calcium molybdenum oxide CaMo<sub>2</sub>O<sub>4</sub> (I4<sub>1</sub>/amd, #141), +1.2% uniaxial strain along [100] | LAK | max. atomic spin moment m<sub>s</sub>: 2.253 μB
SrAl2Te4 (I422), -2.25% biaxial strain in the (001) plane | r2SCAN-L | energy relative to the unstrained structure: 6.092 meV/atom | average in-plane normal stress (+ tensile, − compressive): -1.250 GPa
Ta-Nb-Pd compound TaNb<sub>6</sub>Pd (Pm-3, #200) | MACE-MPA-0 (machine-learned potential) | compression modulus: 173 GPa
titanium niobium carbide TiNbC<sub>2</sub> (R-3m, #166) | DFT-LDA | atomic volume: 10 Å³ per atom
Sr-Ca-Ag compound SrCa<sub>3</sub>Ag<sub>8</sub> (Cm, #8) | hybrid DFT (HSE06) | atomic volume: 25 Å³ per atom
titanium tungsten carbide Ti<sub>5</sub>WC<sub>3</sub> (P3m1, #156) | DFT (r2SCAN) | ρ<sub>calc</sub>: 6.536 g/cm³ | nearest-neighbor distance averaged over all atoms: 2.112 Å | a-axis length: 3.033 Å | c-axis length: 14.65 Å | average of the 3 shortest interatomic distances from the Ti site: 2.111 Å
magnesium vanadium oxide Mg<sub>5</sub>VO<sub>6</sub> (C2/m, #12) | DFT (r2SCAN) | effective mass of electrons: 0.36 m₀
lanthanum nickel nitride La<sub>2</sub>NiN<sub>2</sub> (I4/mmm, #139) | MACE-MPA-0 (machine-learned potential) | enthalpy of formation: -1.1 eV/atom
Cu-Zn-Ga compound Cu<sub>6</sub>ZnGa (P-6m2, #187) | PET-MAD-S 1.6 (machine-learned potential) | compression modulus: 130 GPa
Sr-Cu-Al compound SrCu<sub>2</sub>Al<sub>3</sub> (P6/mmm, #191), on the lattice of SrAg2Al3 | BEEF-vdW | DOS within ~0.2 eV of E<sub>F</sub>: 0.358 states/eV per atom
strontium aluminum oxide SrAl<sub>4</sub>O<sub>7</sub> (C2/c, #15), -1% biaxial strain in the (001) plane | DFT (PBEsol) | minimum optical phonon frequency ω<sub>min</sub> at the Γ point (imaginary modes negative): 92.53 cm^-1 | ε<sub>∞</sub> (isotropic average): 2.849 | isotropically averaged refractive index n(λ → ∞): 1.688; vs measured: unstrained SrAl4O7 (C2/c): refractive index = 1.614 (at 589 nm, least principal value)
SrLi<sub>2</sub>SiTe<sub>4</sub> (I-42m, #121), +2.4% biaxial strain in the (001) plane | MACE-MPA-0 (machine-learned potential) (remark: without LO-TO splitting) | highest optical phonon frequency at Γ: 313 cm^-1
La-Fe-Bi compound La<sub>3</sub>FeBi (R3m, #160) | hybrid DFT (HSE06) (remark: without LO-TO splitting) | highest optical phonon frequency at Γ: 138 cm^-1
Nb-Ga compound NbGa<sub>3</sub> (I4/mmm, #139), +1.6% uniaxial strain along [001], other dimensions held | DFT (r2SCAN) (remark: without LO-TO splitting) | highest optical phonon frequency at Γ: 248 cm^-1
B2CS (I-42d) | DFT (r2SCAN) | atomic volume: 9 Å³ per atom
orthorhombic SiS<sub>2</sub> (Ibam, #72) | DFT-LDA (remark: doubtful: it relaxed to a cell whose proportions differ from the given one's by over 8%) | atomic volume: 23 Å³ per atom; vs measured: volume = 24.96 Å³/atom (diffraction)